At the WC level, rock-salt AgF (Fm-3m) shows a ⟨v_F⟩ of 2.056 10⁵ m/s. At the DFT (PBE) level, beta′-ZnAu (remark: doubtful) shows a ⟨v_F⟩ of 14.86 10⁵ m/s. At the DFT-LDA level, MnTe (P63/mmc) (+3.6% biaxial strain in the (0001) plane) shows a ⟨v_F⟩ of 2.894 10⁵ m/s, a largest local magnetic moment (spin contribution) of 4.257 Bohr magnetons, an E(ε) − E(0) of 14.93 meV per atom and a mean biaxial stress (tension positive) of 2.984 GPa. In experiments on MnTe (P63/mmc), the ordered moment is 4.62 μB (for Mn, at 2 K, by neutron diffraction, on a single crystal). According to DFT (PBEsol), hexagonal close-packed Zn (remark: doubtful) has a ⟨v_F⟩ of 14.92 10⁵ m/s. According to DFT (PBE), B2 HfCo has a ⟨v_F⟩ of 4.211 10⁵ m/s and a largest local magnetic moment (spin contribution) of 1.057 Bohr magnetons. According to DFT-LDA, In (Fm3̄m) (remark: doubtful) has a ⟨v_F⟩ of 14.59 10⁵ m/s. At the DFT (PBE) level, PbHgSe₂ (R3̄m) shows a ⟨v_F⟩ of 4.483 10⁵ m/s. At the DFT (PBE) level, AuTlSeTe (P3m1) (at p = 2 GPa) shows a ⟨v_F⟩ of 2.670 10⁵ m/s. According to optB88-vdW, L12 ZrAl₃ (remark: doubtful) has a ⟨v_F⟩ of 6.879 10⁵ m/s. At the SCAN level, ZrN (P6̄m2) (remark: doubtful) shows a ⟨v_F⟩ of 3.230 10⁵ m/s. According to MS2, SnCdSe₂ (P4/mmm) (under uniaxial strain of -2.4% in the [001] direction) (remark: doubtful) has a ⟨v_F⟩ of 6.980 10⁵ m/s. At the LDA+SOC level, LaIn3 (Pm-3m) (remark: doubtful) shows a ⟨v_F⟩ of 5.757 10⁵ m/s.